Computed values

Compound  Symmetry  System  Functional  Remark  Result  experiment
Al2SSe2  Imm2  on the lattice of Ga2SSe2  r²SCAN+D4  -  theoretical smallest direct gap 2.667 eV  -
rubidium azide  P4/mmm, no. 123  -  DFT (PBEsol)  -  elastic constant C13 11.21 GPa; elastic constant C33 71.08 GPa; elastic constant C44 1.33 GPa; Poisson's ratio (Hill average) 0.365  -
Li3BiTe4  Cmmm, no. 65  -  DFT (LDA)  -  density of states within about 0.2 eV of the Fermi level 0.212 states/eV per atom  -
SrLa2TiO6  C2/m, no. 12  -  hybrid DFT (HSE06)  -  theoretical band gap 4.67 eV  -
2H-molybdenum ditelluride  P63/mmc, no. 194  uniaxially strained by -1.5% along [1-100]  rVV10  without LO-TO splitting  highest zone-center phonon 274 cm⁻¹  unstrained MoTe2 (P63/mmc): highest zone-centre phonon 290 cm⁻¹ (micro-Raman)
Cr2AlB2  Cmmm, no. 65  -  DFT (LDA)  -  volume 9.1 Å³ per atom  -
YRuPdSi2  I-4m2, no. 119  -  DFT (r2SCAN)  -  resistivity from phonons at 300 K (in the basal plane) 29.42 μΩ cm; resistivity from phonons at 300 K (along c) 14.55 μΩ cm; electron-phonon coupling constant λ 0.376; electrons' mean free path at 300 K 8.197 nm  -
Nb3Ru  P4/mmm, no. 123  -  SCAN+rVV10  -  volume 16.5 Å³ per atom  -
KScSe2  R-3m, no. 166  -  AM05  -  theoretical band gap 1.36 eV  -
Na4ZnSb2  R-3m  -  PET-OMAD-S (machine-learned potential)  -  volume 31.5 Å³ per atom  -
MoCu2  Fd-3m, no. 227  -  DFT (r2SCAN)  doubtful: two programs disagree under PBEsol  resistivity times mean free path, ρλ (mean over directions) 9.066 10⁻¹⁶ Ω m²  -
ordered Ba0.5Sr0.5Mg2  Imm2, no. 44  -  PET-OMat-S (machine-learned potential)  -  volume 34.8 Å³ per atom  -
RbBeSb  P-6m2  -  DFT (r2SCAN)  -  volume 29.9 Å³ per atom  -
Sc3O  P63/mcm, no. 193  -  SevenNet-0 (machine-learned potential)  -  lowest optical phonon at the zone centre (negative if imaginary) -237.0 cm⁻¹  -
LaPdBi2  P4/nmm, no. 129  -  MS2  -  density of states within about 0.2 eV of the Fermi level 0.619 states/eV per atom  -
xenon dichloride  I4/mmm, no. 139  -  HSE06+D3  without LO-TO splitting  highest zone-center phonon 559 cm⁻¹  -